Computed values

We ran r²SCAN on γ-CuTi-type TiAg (ε_[110] = -0.8%, uniaxial) and found that its length of lattice vector a is 2.893 Å, its lattice parameter c is 8.175 Å, its density is 7.560 g/cc, its average nearest-neighbor distance is 2.836 Å, its minimum first-shell coordination distance d_min of Ti is 2.779 Å and its distance from Ti to its farthest first-shell neighbor is 2.941 Å. In experiments on unstrained TiAg (P4/nmm), a = 2.903 Å.